First-principles data

When cubic palladium diselenide (PdSe$_{2}$) [Pa$\bar{3}$] is calculated with MACE-MPA-0 (machine-learned potential), the volume per atom is 20.4 Å3/atom. As measured, PdSe2 (Pbca) has a volume of 21.20 Å³/atom (diffraction).
When Na3LiC2O6 [Cm] is calculated with GGA-PBEsol, the volume per atom is 11.5 Å3/atom.
We ran PBE+D3(BJ) on BiInSe3 [C2/m] and found that its volume per atom is 26.6 Å3/atom.
We ran SevenNet-0 (machine-learned potential) on akimotoite (magnesium metasilicate) and found that its volume per atom is 9.1 Å3/atom. As measured, MgSiO3 (R-3) has a volume of 8.75 Å³/atom (diffraction).